Formula, Space group, System, Functional, Remark, Result, experiment
(110) cubic HfBe surface, Pm-3m, -, r2SCAN+rVV10, -, work function 4.22 eV, -
4H-SiC crystal grown at 1400 °C (anion share 1) with Al incorporated at 10^17.9 cm⁻³, -, -, VASP (PBEsol with hybrid band edges), -, log10 p (cm^-3) 15.82; log₁₀(compensating charge density/cm⁻³) 12.87; μ − μ_sat -0.693 eV, -
Ta2B, Cmcm, -, r²SCAN, -, D_calc 15.20 g/cm^3; energy relative to competing phases 18 meV/atom; atomisation energy per atom 7.97 eV/atom; electronic density of states at the Fermi level N(EF) 0.43 per eV per atom, "Ta2B (C16, tetragonal, I4/mcm): density 15.18 g/cm³ (calculated from the unit cell)"
monoclinic CoSb2, P21/c, -, r²SCAN, -, D_calc 8.34 g/cm^3; energy relative to competing phases 36 meV/atom; atomisation energy per atom 3.36 eV/atom; electronic density of states at the Fermi level N(EF) 0.11 per eV per atom, density 8.34 g/cm³ (300 K)
tetragonal ScNb4, P4/nmm, -, GGA-PBE, -, E_form 0.04 eV/atom, -
(100) cubic TlSe surface, Fm-3m, -, GGA-PBE, -, work function 4.89 eV, -
rhombohedral Rh2O3, R-3c, -, r²SCAN, -, E_form -0.89 eV/atom, Rh2O3 (phase not stated): formation enthalpy -383 kJ/mol (298 K)
H2N–Si(μ-S)Si(O)–OCH3 dimer subjected to +1% strain, -, -, GGA-PBE, -, E_strain + E_steric 0.82 eV per dimer; electron removal energy 4.00 eV, -
(151) orthorhombic Pd8P surface, Cmmm, -, r²SCAN, -, work function 5.09 eV, -
CaAu, Cmcm, -, GGA-PBE, -, mean atomic volume 25.8 A^3/atom, -
"magnesium-doped CuScO2 with a dopant concentration of 10^17.41 cm⁻³, annealed at 490 °C after growth at 490 °C, an anion share of 0.42, a copper share of 0 and a hydrogen partial pressure of 10^0 bar", -, -, VASP (PBEsol), "hydrogen from H2 or its compound with the anion, whichever gives it the lower chemical potential", acceptor level measured from the valence-band edge 0.256 eV, -
CuNbCl6, Cm, -, r2SCAN+rVV10, -, mean atomic volume 23.8 A^3/atom, -
(01-12) delafossite AgScO2 surface, -, -, r2SCAN+rVV10, -, E_vac − E_VBM 5.45 eV, -
orthorhombic Li3SiBO5, Pna21, -, r²SCAN, -, D_calc 2.72 g/cm^3; atomisation energy per atom 5.61 eV/atom, -
K2PtCl6-type Rb2TeCl6, -, -, r²SCAN, -, net magnetic moment μ 0.00 Bohr magnetons per atom, -
tetragonal TlThN, P4/nmm, -, r²SCAN, -, E_form -1.26 eV/atom, -
"Pt/Ru(0001) (ε = −2%, T = 300 °C, p = 5 Pa)", -, -, RPBE, counted from water less hydrogen, energy of O(ads) 2.40 eV, -
spinel CaY2S4, -, -, r²SCAN, -, computed band-gap energy 2.92 eV, -
RbNaMg2H6, P4/mmm, -, r²SCAN, -, mean atomic volume 12.5 A^3/atom, -
Mo(100)|CaO|MnO|MnO at −1% strain, -, -, our DFT code (r2SCAN), -, work function (WF) 2.84 eV; ΔE_ord 66.4 meV; film force per width F/w -7.05 N/m; interfacial work of separation 1.89 J m⁻², -
SrPdH, Cmcm, (150) surface, r²SCAN, -, work function 2.67 eV, -
orthorhombic PbAlF7, Imma, -, r²SCAN, -, E_form -2.82 eV/atom, -
tetragonal ScInSn, I41/amd, -, GGA-PBE, -, D_calc 6.57 g/cm^3; energy relative to competing phases 6 meV/atom; atomisation energy per atom 3.63 eV/atom; electronic density of states at the Fermi level N(EF) 0.48 per eV per atom, -
"HfO2: monoclinic HfO2 with 1 F, 3 O and 1 Si added, and 1 Hf removed, in charge state −1, structure 1189ac", -, -, our DFT code (PBEsol), -, energy change from the start -2.13 eV, -
Tl3SeBr, Pnma, -, r²SCAN, -, mean atomic volume 33.6 A^3/atom, -
Ca2ScTaO6, P21/c, -, r²SCAN, -, net magnetic moment μ 0.00 Bohr magnetons per atom, -
zavaritskite (BiOF), P4/nmm, -, r2SCAN+D4, -, mean atomic volume 14.4 A^3/atom, volume 14.66 Å³/atom (diffraction)
orthorhombic CeZr2O6, Pmmn, -, r2SCAN+rVV10, -, mean atomic volume 11.8 A^3/atom, -
rhombohedral RbGaO2, R-3m, N_O, "the study of a defect (r2SCAN, against HSE06's band edges)", -, defect formation enthalpy at mid-gap EF under the growth conditions most favourable to the defect 2.60 eV, -
"Ru: the Ru(0001) surface with 1 F and 2 Ru added, structure 6fb1db", -, -, our DFT code (PBEsol), -, energy change from the start 0.15 eV, -
TiN gate on the HfO2/SiO2 dielectric bilayer (2.1 nm/0.4 nm) with 3 O-plane and 4 contact-plane sites unoccupied and a cap plane containing 2 aluminum and 1 zirconium atoms, -, -, PBEsol rigid separation, -, interfacial work of separation 7.73 J m⁻², -
tetragonal Rb2UO4, I4/mmm, -, r²SCAN, -, E_form -2.84 eV/atom, "formation enthalpy -1923 kJ/mol, or -2.847 eV/atom (298.15 K, solution calorimetry)"